In the lab, NaNbO2 (P63/mmc) shows a volume of 11.01 Å³/atom (diffraction). We ran PBE on NaNbO2 (space group P63/mmc) and found that its volume is 11.4 Å³/atom. We ran optB88-vdW on GaAlAsSb (space group P3m1) ((0001) plane strained biaxially by -2%) and found that its volume is 26.1 Å³/atom. We ran GFN1-xTB (tight binding) on B4N3As (space group P-6m2) (remark: doubtful: it relaxed to a cell whose proportions differ from the given one's by over 8%) and found that its volume is 10.5 Å³/atom. In experiments on HfSiO4 (I41/amd) at ambient pressure, the volume is 10.73 Å³/atom (diffraction). When hafnium silicate (HfSiO4) (space group P-3m1) (at a pressure of 1 GPa) is calculated with PBEsol, the volume is 22.1 Å³/atom. In the lab, SnO2 (P42/mnm) shows a volume of 11.91 Å³/atom (diffraction). When fluorite-type tin dioxide is calculated with revPBE, the volume is 11.4 Å³/atom. When ScIn2AlO6 (space group R3) is calculated with SevenNet-l3i5 (machine-learned potential), the volume is 11.7 Å³/atom. When NiF2 (P42/mnm) is measured, the volume is 11.12 Å³/atom (diffraction). We ran PET-OMat-S (machine-learned potential) on rutile nickel fluoride (space group P42/mnm) and found that its volume is 11.5 Å³/atom. As measured, unstrained GaP (F-43m) has a volume of 20.24 Å³/atom (diffraction). When zinc-blende GaP (space group F-43m) (-3% biaxial strain in the (001) plane) is calculated with GFN1-xTB (tight binding), the volume is 21.8 Å³/atom. We ran SevenNet-0 (machine-learned potential) on Ta5HfC3Si3 (space group Cm) and found that its volume is 14.3 Å³/atom. When W2Mo2S3Se5 (space group Pm) ((001) plane strained biaxially by -2.4%) is calculated with GFN1-xTB (tight binding), the volume is 17.7 Å³/atom. When CsRbCa2Cl6 (space group P4/mmm) is calculated with PET-OMat-S (machine-learned potential), the volume is 32.3 Å³/atom. When Ag6GaBi (space group Pmm2) ((001) plane strained biaxially by -2.25%) is calculated with PBE, the volume is 19.5 Å³/atom.